[PW91] SiGe in I-4m2: elastic Debye temperature = 442.8 K
[DFT (PBEsol)] alpha-Ti in No. 194: elastic Debye temperature = 402.9 K [measured: Debye temperature = 430 K (approximate)]
[DFT (PBE)] 2H-SiC in P63mc: elastic Debye temperature = 1142 K [measured: SiC (phase not stated): Debye temperature = 1150 K (300 K)]
[SevenNet-0 (machine-learned potential)] InGa2Sb3 in No. 8, Cm-type order, 44% pairs of dissimilar atoms: elastic Debye temperature = 167.3 K
[PET-OMat-S (machine-learned potential)] AuMnSb in I-4m2: elastic Debye temperature = 118.1 K
[DFT (PBE)] ZrTiN2 in No. 123: elastic Debye temperature = 757.2 K
[r2SCAN meta-GGA] LaPtSb in No. 187: elastic Debye temperature = 200.9 K
[DFT (PBEsol)] GaBNSb in No. 31: elastic Debye temperature = 470.5 K
[DFT (PBEsol)] KNa2AsO4 in No. 121, same cell size and shape as KAg2AsO4: elastic Debye temperature = 357.9 K
[DFT (PBEsol)] TiMoC2 in P4/mmm: elastic Debye temperature = 860.2 K
[r2SCAN meta-GGA] tetragonal TiH2: elastic Debye temperature = 383.9 K
[DFT (PBEsol)] Zn2SeTe in No. 160: elastic Debye temperature = 244.1 K
[DFT (PBE)] B1 CrN (remark: not the ground state): elastic Debye temperature = 662.9 K
[DFT (PBE)] Al5GaSb6 in No. 157: elastic Debye temperature = 273.7 K
[revPBE] Ag3Cl2Br in No. 71: elastic Debye temperature = 125.7 K
[DFT (PBEsol)] Cs4HgP2 in No. 166: elastic Debye temperature = 115.2 K
[DFT (PBEsol)] B2 CoTi: elastic Debye temperature = 397.9 K [measured: Debye temperature = 400 K (from elastic constants, quoted from Siethoff)]
[DFT (PBE)] Co in Fm-3m: elastic Debye temperature = 502.1 K [measured: Debye temperature = 410 K (cubic)]
[DFT (PBE)] SiSn in No. 44: elastic Debye temperature = 281.5 K
[DFT (PBE)] NbAs in P63/mmc: elastic Debye temperature = 430.8 K [measured: NbAs (Weyl semimetal phase, I41md): Debye temperature = 450 K (single crystal, calorimetric, thermal relaxation calorimetry)]
[PET-MAD-S 1.6 (machine-learned potential)] ZnSiN2 in No. 156: elastic Debye temperature = 702.3 K
[DFT (PBE)] MnSe in I-4m2: elastic Debye temperature = 196.6 K [measured: MnSe (cubic, Fm-3m): Debye temperature = 360 K]
[PET-MAD-S 1.6 (machine-learned potential)] Ta2S5 in No. 55: elastic Debye temperature = 185.8 K
[GFN1-xTB (tight binding)] Ga4P3As in No. 6: elastic Debye temperature = 346.0 K
[DFT (PBEsol)] LiInTe2 in No. 122, same cell size and shape as LiGaTe2: elastic Debye temperature = 139.0 K
[DFT (PBEsol)] SrCa2F6 in No. 164: elastic Debye temperature = 439.9 K
[EAM (force field)] CoFe in No. 221: elastic Debye temperature = 424.4 K
[DFT (PBEsol)] CdBe2N2 in No. 164: elastic Debye temperature = 569.2 K
[DFT (PBE)] Ni in Fm-3m: elastic Debye temperature = 489.5 K [measured: Debye temperature = 441 K (calorimetric, limit at 0 K)]
[DFT-LDA] wurtzite GaN: elastic Debye temperature = 622.3 K [measured: Debye temperature = 600 K (wurtzite)]
[SevenNet-l3i5 (machine-learned potential)] hcp Ir: elastic Debye temperature = 308.8 K [measured: Ir (phase not stated): Debye temperature = 420 K (mostly from low-temperature calorimetry)]
[DFT (PBEsol)] Ir2Sb in No. 225: elastic Debye temperature = 269.4 K